Task: estimate the PET-MAD-S 1.6 (machine-learned potential) result for Nb₂MoW₃ (P3m1).
Answer: arithmetic mean of the Voigt and Reuss shear moduli 86.17 GPa, E_VRH 223.7 GPa, maximum phonon frequency at Γ (simulation cell) 233.4 cm^-1 and alloy formation enthalpy from the P3̄m1 parent compounds NbMo₂ and NbW₂ 3.023 meV atom⁻¹

Task: estimate the DFT (LDA) result for TaVC₂ (P4/mmm).
Answer: D(E) averaged from about 0.2 eV below to about 0.2 eV above EF 0.492 states/eV per atom and average vF 5.298 10⁵ m/s

Q: What does DFT-PBE give for the (010) surface plane of MoPt₂ (Immm) (9.8 Å film)?
A: The D(E) averaged from about 0.2 eV below to about 0.2 eV above EF is 0.837 states/eV per atom.

Task: estimate the hybrid DFT (HSE06) result for WMoS₄ (Pmma).
Answer: computed band gap Eg 1.33 eV
In experiments on WMoS4 (alloy, P63/mmc), the band gap is 1.4 eV (photoluminescence at ambient conditions).

Task: estimate the DFT-PBEsol result for indium substituting for germanium (site 6 of 11) in Ge₁₁Si₃ (P1) (1 in 22) (remark: doubtful).
Answer: substitution energy E_sub 0.65 eV

Task: estimate the DFT-PBE result for a 2D form of SbGaSe₂Te (R3m) (1 layer) (remark: doubtful: it includes the strain energy of another functional's geometry).
Answer: formation energy from the elements -0.25 eV atom⁻¹

Q: What does HSE06@PBE give for HfZrS₄ (C2/m)?
A: The computed band gap Eg is 1.66 eV.

Task: estimate the DFT-PBEsol result for the (112̄0) surface plane of BeZn₃S₃Se (P3m1) (7.5 Å film).
Answer: surface energy 0.38 J m⁻²